DFT results

| compound | space group | system | method | remark | result | expt. |
|---|---|---|---|---|---|---|
| CrB-type MoB | - | +1% (010) biaxial strain, out-of-plane dimension fixed | HSE06 hybrid DFT | - | lowest zone-center optical phonon frequency (negative if imaginary) 196.6 cm-1 | - |
| ZrTaC2 | R-3m | - | rev-vdW-DF2 | - | volume 12.0 Å³/atom | - |
| KLiSO4 | No. 216 | - | vdW-DF2 | - | Poisson's ratio ν_H in the Hill approximation 0.371 | - |
| ZrSn3O8 | Immm | - | r2SCAN meta-GGA | - | bulk modulus K 208 GPa | - |
| MoSnO2 | No. 12 | - | HSE06 hybrid DFT | - | computed VBM–CBM gap 0.00 eV | - |
| Ag3PS2Te2 | No. 5 | - | GGA-PBEsol | - | enthalpy of formation -0.06 eV atom⁻¹ | - |
| Cd4SnGeO8 | No. 12 | (010) in-plane biaxial strain of +1% | r2SCAN meta-GGA | - | strain energy 1.704 meV atom⁻¹; average in-plane stress (σ_xx + σ_yy)/2 (tensile > 0) 2.056 GPa | - |
| BaCa3Be2N4 | No. 38 | - | PET-OMAD-S (machine-learned potential) | - | volume 15.8 Å³/atom | - |
| YNbN2 | No. 194 | (0001) in-plane biaxial strain of +4.5% | HSE06 hybrid DFT | - | lowest zone-center optical phonon frequency (negative if imaginary) 108.4 cm-1 | - |
| CaMgSc4In6 | No. 12 | - | HSE06 hybrid DFT | - | computed VBM–CBM gap 0.00 eV | - |
| TiIrAl4 | No. 65 | - | HSE06 hybrid DFT | - | enthalpy of formation -0.43 eV atom⁻¹ | - |
| CdHgSTe | R3m | -2.4% biaxial strain in the (10-10) plane | HISS | - | computed VBM–CBM gap 0.19 eV | - |
| chalcopyrite CdSiP2 | - | +3.6% uniaxial strain parallel to [110] | r2SCAN meta-GGA | - | mean ε_trans -1.123 % | - |
| MgGa2SiP4 | No. 121 | - | r2SCAN meta-GGA | - | lowest zone-center optical phonon frequency (negative if imaginary) 119.3 cm-1; average high-frequency dielectric constant 8.709; κ_l,avg (300 K) 30.19 W/mK; lattice thermal conductivity perpendicular to the c axis at 300 K 31.26 W/mK; lattice thermal conductivity parallel to c (300 K) 28.07 W/mK; average lattice thermal conductivity of the isotopically pure crystal at 300 K 30.86 W/mK | - |
| WMo2STe2Se3 | Cm | - | BEEF-vdW | - | enthalpy of formation -0.49 eV atom⁻¹ | - |
| AgTeF6 | Fm-3m | +2.4% biaxial strain in the (111) plane, other dimensions held | PET-MAD-S 1.6 (machine-learned potential) | - | lowest zone-center optical phonon frequency (negative if imaginary) 62.58 cm-1 | - |
| GaAl2P3 | No. 71 | - | HSE03 | - | volume 16.3 Å³/atom | - |
| Mg3CaO4 | Pmmm | - | GGA-PBEsol | - | Voigt–Reuss–Hill shear modulus 104.8 GPa; aggregate Young's modulus Y (VRH) 253.2 GPa; Poisson's ratio ν_H in the Hill approximation 0.208; speed of sound (longitudinal, polycrystalline) 9.015 km/s; transverse wave speed c_T in a polycrystalline solid 5.475 km/s | - |
| TiWVC3 | No. 156 | - | TPSS | - | computed VBM–CBM gap 0.00 eV | - |
| scheelite-type LuVO4 | I41/a | +0.5% biaxial strain in the (110) plane | GGA-PBEsol | - | volume 11.2 Å³/atom | unstrained LuVO4 (I41/amd): volume 12.80 Å³/atom (298 K, diffraction) |
| MgTl2ZnF6 | No. 225 | - | HSE06 hybrid DFT | - | m_e* 0.46 m_e | - |
| Ti5Ge | No. 65 | - | HSE06 hybrid DFT | - | lowest zone-center optical phonon frequency (negative if imaginary) 153.9 cm-1 | - |
| BaAuSn | No. 187 | - | GGA-PBEsol | doubtful: it relaxed to a cell whose proportions differ from the given one's by over 8% | enthalpy of formation -0.71 eV atom⁻¹ | - |
| Au5Sn | No. 5 | - | GGA-PBEsol | without LO-TO splitting | ω_max(Γ) 144 cm-1 | - |